{"compound": "monoclinic GaAlO3", "space_group": "C2/m", "method": "GGA-PBEsol", "theoretical widest gap near the Fermi level [eV]": 3.320, "theoretical gap between filled and empty levels [eV]": 3.320, "measured": "GaAlO3 (alloy, R-3c): band gap = 6.45 eV (film, XPS energy-loss onset)"}
{"compound": "AlGa2N3", "space_group": "Cm, no. 8", "system": "neutral N vacancy defect (Vac_N) (site 6 of 6), 36-atom supercell", "method": "GGA-PBE", "remark": "doubtful: the moment doesn't fit the electron count, so bands are partly filled on this k-mesh", "theoretical widest gap near the Fermi level [eV]": 2.287, "theoretical gap between filled and empty levels [eV]": 0.000, "measured": "AlGa2N3 (alloy, P63mc): band gap = 4.09 eV (film, photoluminescence peak)"}
{"compound": "Pb5S3Se2", "space_group": "C2/m, no. 12", "method": "HSE06@PBE", "theoretical widest gap near the Fermi level [eV]": 0.720, "theoretical gap between filled and empty levels [eV]": 0.720}
{"compound": "Bi2Mg2Ca", "space_group": "P-3m1, no. 164", "method": "HSE06@PBE", "theoretical widest gap near the Fermi level [eV]": 1.145, "theoretical gap between filled and empty levels [eV]": 1.145}
{"compound": "SiO2", "space_group": "I41/amd, no. 141", "system": "Ge dopant on a Si site (Ge_Si), 1 of 10 replaced", "method": "GGA-PBEsol", "theoretical widest gap near the Fermi level [eV]": 5.106, "theoretical gap between filled and empty levels [eV]": 5.106, "measured": "undoped SiO2 (quartz, P3121): band gap = 9.0 eV (approximate)"}
{"compound": "wurtzite AlAs", "space_group": "P63mc, no. 186", "method": "r²SCAN", "theoretical widest gap near the Fermi level [eV]": 2.132, "theoretical gap between filled and empty levels [eV]": 2.132, "measured": "AlAs (F-43m): band gap = 2.16 eV (approximate)"}
{"compound": "In2GaAl2P5", "space_group": "Cm", "method": "HSE06@PBE", "theoretical widest gap near the Fermi level [eV]": 1.921, "theoretical gap between filled and empty levels [eV]": 1.921}
{"compound": "MnNiTi2O6", "space_group": "R3", "method": "GGA-PBE", "theoretical widest gap near the Fermi level [eV]": 0.440, "theoretical gap between filled and empty levels [eV]": 0.397}
{"compound": "Mo2S3Se", "space_group": "P3m1", "system": "neutral Se vacancy, 24-atom cell", "method": "r²SCAN0", "theoretical widest gap near the Fermi level [eV]": 1.623, "theoretical gap between filled and empty levels [eV]": 1.623, "measured": "Mo2S3Se (alloy, P63/mmc): optical gap = 1.79 eV (1 layer, photoluminescence)"}
{"compound": "Na2SrCdSb2", "space_group": "Pmc21", "method": "HSE06@PBE", "theoretical widest gap near the Fermi level [eV]": 0.730, "theoretical gap between filled and empty levels [eV]": 0.730}
{"compound": "willemite-II Si3N4", "system": "Ge dopant on a Si site (Ge_Si), 1 of 12 replaced", "method": "HSE06@PBE", "theoretical widest gap near the Fermi level [eV]": 5.168, "theoretical gap between filled and empty levels [eV]": 5.168, "measured": "undoped Si3N4 (amorphous): band gap = 5.0 eV (approximate value)"}
{"compound": "ScAuO2", "space_group": "R-3m, no. 166", "method": "r²SCAN", "theoretical widest gap near the Fermi level [eV]": 2.242, "theoretical gap between filled and empty levels [eV]": 2.242}
{"compound": "Ge5Si3", "space_group": "P3m1, no. 156", "method": "HSE", "theoretical widest gap near the Fermi level [eV]": 0.898, "theoretical gap between filled and empty levels [eV]": 0.898}
{"compound": "Al2CdS4", "space_group": "I41/amd, no. 141", "method": "PBE0@PBE", "theoretical widest gap near the Fermi level [eV]": 4.222, "theoretical gap between filled and empty levels [eV]": 4.222, "measured": "Al2CdS4 (I-4): optical gap = 3.94 eV (assuming a direct transition, at 85 K, from optical transmittance and reflectance, on a single crystal)"}
{"compound": "theta-Al2O3", "system": "neutral O vacancy defect (Vac_O) (site 2 of 3), 30-atom supercell", "method": "HSE06+D3(BJ)-ATM", "theoretical widest gap near the Fermi level [eV]": 4.654, "theoretical gap between filled and empty levels [eV]": 4.654, "measured": "undoped Al2O3 (θ, C2/m): band gap = 7.4 eV"}
{"compound": "Pt4Ti4Ge3Si", "space_group": "Amm2, no. 38", "system": "Sc dopant on a Ti site (Sc_Ti) (site 2 of 3), 1 of 8 replaced", "method": "PW91", "theoretical widest gap near the Fermi level [eV]": 0.763, "theoretical gap between filled and empty levels [eV]": 0.000}
{"compound": "SiGe", "space_group": "P3m1, no. 156", "system": "neutral Si vacancy defect (Vac_Si), 36-atom supercell", "method": "HSE", "remark": "doubtful: the step to a band edge, which was taken from another method's bands, may not hold here", "theoretical widest gap near the Fermi level [eV]": 0.264, "theoretical gap between filled and empty levels [eV]": 0.000, "measured": "Si0.5Ge0.5 (alloy, amorphous): optical gap = 1.45 eV (film, hydrogenated a-Si,Ge:H, about 50 at.% Ge, glow discharge, Tauc plot)"}
{"compound": "Hf2Li6O7", "space_group": "C2/c, no. 15", "system": "Ti dopant on a Hf site (Ti_Hf), 1 of 4 replaced", "method": "HSE", "theoretical widest gap near the Fermi level [eV]": 4.753, "theoretical gap between filled and empty levels [eV]": 4.753}
{"compound": "MoWSe4", "space_group": "P-6m2, no. 187", "system": "vanadium dopant on a Mo site, biaxial ε∥ = -1.6% on (0001), doping level 1/4", "method": "PBE+D3(BJ)", "remark": "doubtful: the moment doesn't fit the electron count, so bands are partly filled on this k-mesh", "theoretical widest gap near the Fermi level [eV]": 0.648, "theoretical gap between filled and empty levels [eV]": 0.000, "measured": "Mo0.5W0.5Se2 (monolayer, P63/mmc): optical gap = 1.65 eV (monolayer, 12 K, photoluminescence)"}
{"compound": "In2Ga3PAs4", "space_group": "I-4m2", "method": "GGA-PBE", "theoretical widest gap near the Fermi level [eV]": 0.227, "theoretical gap between filled and empty levels [eV]": 0.227}
{"compound": "Cd2Zn2Se2TeS", "space_group": "P3m1", "system": "neutral Cd-on-Te antisite, 32-atom cell", "method": "DFT-LDA", "theoretical widest gap near the Fermi level [eV]": 0.757, "theoretical gap between filled and empty levels [eV]": 0.018}
{"compound": "cubic WO3", "system": "N dopant on an O site (N_O), 1 of 24 replaced", "method": "PBE0", "theoretical widest gap near the Fermi level [eV]": 0.935, "theoretical gap between filled and empty levels [eV]": 0.000, "net spin moment of the cell [μB]": 1, "largest spin moment on one atom [μB]": 0.605, "measured": "undoped WO3 (P21/c): band gap = 2.7 eV"}
{"compound": "RbH", "space_group": "I4/mmm, no. 139", "system": "neutral native Rb interstitial (Rb_i), (001)-oriented, in-plane biaxial strain of -2%, supercell size 32 atoms", "method": "HSE", "theoretical widest gap near the Fermi level [eV]": 3.435, "theoretical gap between filled and empty levels [eV]": 0.000, "largest spin moment on one atom [μB]": 0.026, "measured": "undoped RbH (Fm-3m): band gap = 4.91 eV (powder, optical transmission)"}
{"compound": "CdBe4S3Se2", "space_group": "Cm", "method": "HSE06@PBE", "theoretical widest gap near the Fermi level [eV]": 3.067, "theoretical gap between filled and empty levels [eV]": 3.067}